PET-MAD-S 1.6 (machine-learned potential) run on Tl2SbBi (space group I-42d, No. 122) finished: bulk modulus K = 37 GPa
GGA-PBEsol run on ZnV2O6 (space group C2), +5.4% shear strain between [010] and [001] finished: calculated bandgap energy = 2.53 eV [experiment: unstrained ZnV2O6 (C2/m): band gap 2.09 eV (powder, diffuse reflectance)]
PET-OMAD-S (machine-learned potential) run on rhombohedral Sb (space group R-3m) finished: lowest Γ-point phonon frequency excluding acoustic modes (imaginary reported as negative) = 90.51 cm-1
PET-OMAD-S (machine-learned potential) run on Ca2Cu2SiGe (space group P-6m2, No. 187) finished: bulk modulus K = 61 GPa
MEAM (force field) run on AlN (space group F-43m), -1% biaxial strain in the (001) plane finished: elastic strain energy = 1.292 meV/atom, average of the two in-plane principal stresses (tension taken as positive) = -2.041 GPa
GGA-PBEsol run on Ga6AlP3Bi4 (space group R3m, No. 160) (remark: without LO-TO splitting) finished: highest phonon wavenumber at q = 0 (without LO–TO splitting) = 344 cm-1
r2SCAN+D3(BJ) run on W3MoS4O4 (space group Pm, No. 6), [100] axis strained uniaxially by -3% finished: volume per atom = 14.4 Å³ per atom
WC run on KTlBa2Br6 (space group R3) finished: heat of formation = -2.04 eV/atom
HSE run on Ti2SiC (space group P4/mmm, No. 123), [100] axis strained uniaxially by +0.5% finished: volume per atom = 13.1 Å³ per atom
GGA-PBEsol run on Mg4LiAg2 (space group R-3m, No. 166), lattice parameters set to Mg4PdAg2 values finished: e-ph resistivity at 300 K (I ∥ ab) = 4.926 μΩ·cm, phonon-induced electrical resistivity in the c direction at 300 K = 9.180 μΩ·cm, electron-phonon coupling parameter = 0.223, mean free path of electrons at 300 K = 22.39 nm
GGA-PBEsol run on RbAlSi (space group P-6m2, No. 187) finished: lowest Γ-point phonon frequency excluding acoustic modes (imaginary reported as negative) = 80.47 cm-1
r²SCAN run on Ag2CdSiS4 (space group I-42m, No. 121) finished: density = 4.513 g/cm³, average nearest-neighbor distance ⟨d_NN⟩ = 2.295 angstrom, lattice constant a = 5.550 angstrom, lattice constant c = 11.57 angstrom, Cd-site bond length averaged over the 4 nearest neighbours = 2.568 angstrom
r²SCAN run on TiRhNi2 (space group I4/mmm, No. 139) finished: heat of formation = -0.48 eV/atom
LDA run on Ti2TaB6 (space group P6/mmm) finished: heat of formation = -1.03 eV/atom
PET-MAD-S 1.6+D3(BJ) (machine-learned potential) run on MgBiSbF12 (space group P1, No. 1) finished: volume per atom = 13.3 Å³ per atom
DD-r2SCANH run on CSe (space group Pnma, No. 62), pressurized to 0.5 GPa finished: calculated direct gap E_g,dir = 4.218 eV
HSE run on TaVIr2O8 (space group Immm, No. 71), +1% (001) biaxial strain finished: magnetic moment = 0.00 μB/atom
mBJ run on Na3Ag2AuC6 (space group C2/m) finished: calculated bandgap energy = 1.81 eV
LDA (VWN) run on Nb2TiSnS8 (space group P-1) finished: mean density of states in a window of roughly ±0.4 eV centred on E_F = 0.427 states/eV per atom
r²SCAN run on AgPbCl3 (space group Pm, No. 6) finished: low-frequency dielectric constant = 13.5
MN15-L run on Li2TlAlSe4 (space group I-4, No. 82), -1% (001) biaxial strain finished: calculated direct gap E_g,dir = 2.123 eV
HSE run on Mg2PdAuAl (space group C2/c, No. 15) (remark: doubtful) finished: mixing energy relative to Mg2Pd2Al and Mg2Au2Al in the Immm structure = -15.34 meV/atom
LDA run on SrPdH4 (space group Immm) finished: lowest Γ-point phonon frequency excluding acoustic modes (imaginary reported as negative) = 115.3 cm-1
HSE run on CaPtLi2 (space group P4/mmm, No. 123) finished: volume per atom = 19.6 Å³ per atom
HSE run on RbMg3ZnPAs2 (space group Pmm2, No. 25) finished: volume per atom = 24.7 Å³ per atom
optB86b-vdW run on Nb6Cr (space group C2/m, No. 12), [100] axis strained uniaxially by -0.5% finished: mean density of states in a window of roughly ±0.2 eV centred on E_F = 1.265 states/eV per atom
HSE run on γ-silicon nitride (space group Fd-3m, No. 227), +1% (111) biaxial strain finished: lattice constant a = 7.757 angstrom, density = 3.993 g/cm³, average nearest-neighbor distance ⟨d_NN⟩ = 1.808 angstrom, shortest Si nearest-neighbour distance = 1.770 angstrom, longest center-to-vertex distance in the Si coordination polyhedron = 1.884 angstrom, out-of-plane strain ε_⊥ for the (111) orientation = -0.224 % [experiment: Si3N4 (cubic spinel, Fd-3m): density 3.93 g/cm³ (approximate, high-pressure phase metastable at ambient pressure); unstrained Si3N4 (γ, Fd-3m): a = 7.8 Å (powder, X-ray diffraction)]
LDA+SOC run on CaYPt2 (space group P4/mmm, No. 123) finished: mean density of states in a window of roughly ±0.2 eV centred on E_F = 0.453 states/eV per atom, average Fermi velocity = 6.366 10⁵ m/s
PET-OMAD-S (machine-learned potential) run on Ge3SiC4 (space group Pm, No. 6) (remark: without LO-TO splitting) finished: highest phonon wavenumber at q = 0 (without LO–TO splitting) = 1105 cm-1
SCAN run on WTiS2Se2 (space group P-6m2, No. 187), lattice parameters set to WNbS2Se2 values finished: mean density of states in a window of roughly ±0.2 eV centred on E_F = 0.144 states/eV per atom
r²SCAN run on Al5P3Sb2 (space group R3m, No. 160) (remark: without LO-TO splitting) finished: highest phonon wavenumber at q = 0 (without LO–TO splitting) = 451 cm-1
r2SCAN-L run on K2HfTeO6 (space group Fm-3m, No. 225), [001] axis strained uniaxially by +2.4% finished: calculated direct gap E_g,dir = 2.507 eV